r²SCAN run on Ge3SSeTe [P3m1] finished: mean atomic volume = 24.1 Å3/atom
GGA-PBEsol run on tetragonal KNa₂CuO₂ [I4mm] finished: mean atomic volume = 16.8 Å3/atom
GFN1-xTB (tight binding) run on orthorhombic ZrWMo₂S₈ [Pmm2] (remark: doubtful: it relaxed to a cell whose proportions differ from the given one's by over 8%) finished: mean atomic volume = 18.4 Å3/atom
GGA-PBE run on L10 NiCu [P4/mmm] finished: mean atomic volume = 11.3 Å3/atom
GGA-PBE run on tetragonal Ga₂AlP₃ [I4̄m2] finished: mean atomic volume = 20.9 Å3/atom
GGA-PBE run on monoclinic Ta₂Nb₂CN₃ [Cm], +3% uniaxial strain parallel to [100] finished: mean atomic volume = 11.1 Å3/atom
rigid-ion Morse (force field) run on cubic Mg₄GeSiO₈ [F4̄3m] finished: mean atomic volume = 10.0 Å3/atom
GGA-PBEsol run on orthorhombic Fe₂Ni₂N [Cmmm] finished: mean atomic volume = 10.0 Å3/atom
r2SCAN+D3(BJ) run on rock-salt GaAs finished: mean atomic volume = 18.6 Å3/atom [observed: GaAs (F-43m): volume 22.59 Å³/atom (diffraction)]
DFT-LDA run on tetragonal WS₃ [P4/nmm], at p = 2 GPa finished: mean atomic volume = 25.7 Å3/atom
GGA-PBEsol run on rhombohedral Y₃ScO₆ [R3], biaxially strained by +0.5% in the (101̄0) plane finished: mean atomic volume = 13.6 Å3/atom
PBE+D3(BJ) run on trigonal ordered Ga₀.₆₂₅Al₀.₃₇₅Se [P3m1] finished: mean atomic volume = 24.5 Å3/atom